First-principles data

1. HfCu3 (P63/mmc): PET-OMat-S (machine-learned potential) (remark: without LO-TO splitting) top optical phonon 207 cm⁻¹
2. TiLi2 (P63/mmc): DFT (PBE) density 1.995 g/cm³, mean distance to the nearest neighbour 2.727 Å, lattice constant a 5.215 Å, lattice constant c 8.726 Å, mean distance from the Li site to its first shell of neighbours 2.832 Å
3. Ni2CuSn (Ama2), +1% biaxial strain in the (001) plane, other dimensions held: DFT (PBEsol) density of states within about 0.2 eV of the Fermi level 0.598 states/eV per atom, energy relative to the unstrained cell 2.937 meV/atom, mean in-plane stress, positive in tension 3.639 GPa
4. β-Ga2O3 (C2/m): SevenNet-0+D3(BJ) (machine-learned potential) volume 10.8 Å³ per atom [observed: volume 10.44 Å³/atom (273 K, diffraction)]
5. Ge2As2Te5 (P-3m1), +1.2% biaxial strain in the (0001) plane: HSEsol theoretical smallest direct gap 0.639 eV
6. Pb2NbRuO6 (P4/mmm), -2.25% biaxial strain in the (001) plane: DFT (PBE) volume 12.8 Å³ per atom
7. ZrSe2, sheet, +1.5% uniaxial strain in its plane, at right angles to a shortest lattice vector: HSE06@PBE electron affinity 4.69 eV
8. Ga3InN3Sb (No. 25), +0.8% uniaxial strain along [100]: GFN1-xTB (tight binding) energy relative to the unstrained cell 0.285 meV/atom, uniaxial stress, positive in tension 0.439 GPa
9. VMo2WTe8 (No. 6), -1% biaxial strain in the (001) plane: PBE+D3(BJ) volume 23.6 Å³ per atom
10. Al8Cu4Lu (No. 139), +0.5% biaxial strain in the (001) plane: r2SCAN meta-GGA volume 14.9 Å³ per atom
11. SnTiCa2O6 (No. 123), at 12 GPa: B3LYP theoretical band gap 3.90 eV
12. Hf2GeSiO8 (No. 12): r2SCAN meta-GGA mean distance from the Hf site to its 6 nearest neighbours 2.054 Å